Experiment gives GaSb (F-43m) a formation enthalpy of -41.9 kJ/mol, or -0.217 eV per atom. Within DFT (PBEsol), 2H-gallium antimonide is found to have a ΔEf of -0.11 eV/atom.

AgLi2Sb (No. 225) was studied in DFT (PBEsol) (remark: doubtful: the cell's symmetry or starting geometry may have kept it from a lower structure), where its ΔEf equals -0.42 eV/atom.

Ta2SnPbS4 (No. 164) (m/n superlattice, m = 1, n = 1) was studied in DFT (PBE) (remark: doubtful: it includes the strain energy of another functional's geometry), where its ΔEf equals -0.90 eV/atom.

ordered Cd0.75Zn0.25S0.5Se0.5 (No. 6) was studied in DFT (PBEsol), where its ΔEf equals -0.61 eV/atom.

Within DFT-LDA, CoNi3Al4Si4 (No. 8) (m/n superlattice, m = 2, n = 2) is found to have a ΔEf of -0.55 eV/atom.

Within DFT (PBEsol), PbSiCSn (No. 31) is found to have a ΔEf of 0.25 eV/atom.

Measurements on Ag2F (P-3m1) find a formation enthalpy of -212 kJ/mol. Within AM05, silver subfluoride (Ag2F) (No. 164) is found to have a ΔEf of -0.68 eV/atom.

In the lab, ZrFe2 (Fd-3m) shows a formation enthalpy of -75 kJ/mol. C15 ZrFe2 (No. 227) was studied in MACE-MPA-0 (machine-learned potential), where its ΔEf equals -0.29 eV/atom.

Within PBE+D3(BJ), ordered Zn0.5Cd0.5Se0.5Te0.5 (No. 156) (m/n superlattice, m = 1, n = 1) (remark: doubtful: it includes the strain energy of another functional's geometry) is found to have a ΔEf of -0.54 eV/atom.

double perovskite Ba2ZnMoO6 was studied in DFT (PBEsol) (remark: doubtful: it includes the strain energy of another functional's geometry), where its ΔEf equals -2.42 eV/atom.

ScAu3 (No. 194) was studied in MACE-MPA-0 (machine-learned potential), where its ΔEf equals -0.60 eV/atom.

Within DFT (PBEsol), ScAg2Mg (No. 225) is found to have a ΔEf of -0.31 eV/atom.